As measured, Sb2Te3 (rhombohedral, R-3m) at ambient pressure has a band gap of 0.3 eV. According to DFT (LDA), Sb2Te3 (R-3m, no. 166) (at a pressure of 2 GPa) has a theoretical band gap of 0.0 eV.
According to DFT-PBE, Ni2H (R-3m) (+1% uniaxial strain along [0001]) has a theoretical band gap of 0.0 eV.
According to HSE06@PBE, GeSiN2O (Cm, no. 8) ((001) plane strained biaxially by -1.5%) has a theoretical band gap of 5.1 eV.
At the DFT-PBE level, LiSbSe2 (I41/amd) (-0.75% biaxial strain in the (100) plane) shows a theoretical band gap of 0.0 eV.
According to AM05, PbSi3C4 (P3m1) (+1.5% uniaxial strain along [11-20], other dimensions held) (remark: doubtful: the gap is so narrow that the bands may be crossed or inverted) has a theoretical band gap of 0.1 eV.
According to DFT (LDA), ZrSnHf2Si2O12 (C2, no. 5) (uniaxial [010] strain of -3%, laterally clamped) has a theoretical band gap of 3.8 eV.
According to HSE06@PBE, SnGe3O8 (Cmmm) has a theoretical band gap of 3.0 eV.
Measurements on unstrained FeSi (cubic, P213) find a band gap of 0.06 eV (single crystal, electrical resistivity). According to DFT (LDA), ε-FeSi (P213) (-0.8% biaxial strain in the (001) plane) (remark: doubtful: the gap is so narrow that the bands may be crossed or inverted) has a theoretical band gap of 0.1 eV.